Computed values

[PBE] K4HgAs2 (No. 166): volume = 39.3 Å³/atom; vs expt.: volume = 37.93 Å³/atom (diffraction)
[HSE06] CsHg2GaF6 (No. 82): computed band gap = 4.36 eV
[PBE] SrTmCuTe3 (No. 63) (remark: 4f levels left out): computed least direct gap = 0.89 eV
[r2SCAN+rVV10] RbBiZrS4 (P2/m): net moment = 0.00 μB/atom
[HSE06] NaYCu2O4 (No. 11): computed least direct gap = 3.38 eV
[PBEsol+DMFT at 600 K, paramagnetic] La2MgFeO6 (No. 14), double counting: following, kelvin: 600: gap of the paramagnet by DMFT = 0.9 eV, paramagnet's largest lasting local moment along one axis by DMFT = 3.8 μB, largest instantaneous local moment along one axis by DMFT = 3.94 μB
[PBE] LiCr2Te4 (C2/m): density = 5.87 g/cm³, energy above competing phases = -5 meV/atom, cohesive energy = 3.17 eV/atom, states at Fermi level = 0.34 per eV per atom
[a study of an altermagnet's splitting in HSE06 (with r2SCAN's k-mesh correction)] NaNd2OsO6 (No. 14) (remark: from a coarse k-mesh): mean altermagnetic splitting in HSE06 = 0.016 eV